Calculated properties

PBEsol run on cubic silicon nitride finished: E_f = -1.2 eV/atom; vs observed: formation enthalpy -776 kJ/mol (powder, oxide melt drop solution calorimetry)
r2SCAN run on KYTi2O6 (Amm2) (remark: doubtful: it includes the strain energy of another functional's geometry) finished: E_f = -3.3 eV/atom
LAK run on TaVWN3 (Amm2) (remark: doubtful: it includes the strain energy of another functional's geometry) finished: E_f = -0.9 eV/atom
r2SCAN run on ZrTa2TiSi4 (Pmm2) (remark: doubtful: it includes the strain energy of another functional's geometry) finished: E_f = -0.4 eV/atom
LDA run on HfTiSiGe (Pm) finished: E_f = -0.8 eV/atom
PBE+D3(BJ) run on WReS2Se2 (P3m1) finished: E_f = -0.5 eV/atom
PBE+D4 run on Ga7P4Sb3 (Cm), Cm order with 48% unlike pairs (remark: doubtful: it includes the strain energy of another functional's geometry) finished: E_f = -0.2 eV/atom
PBE+D3(BJ) run on WMoSe3Te (P3m1) finished: E_f = -0.5 eV/atom
PBE run on PtZnGe2 (Pnnm) (remark: doubtful: it includes the strain energy of another functional's geometry) finished: E_f = -0.2 eV/atom
PBEsol run on Ga2Sb2SeSTe4 (Imm2) finished: E_f = -0.1 eV/atom
r2SCAN run on BiTeCl (bismuth tellurochloride), nanosheet finished: E_f = -0.5 eV/atom
rev-vdW-DF2 run on NbSn2S6 (P-3m1) finished: E_f = -0.7 eV/atom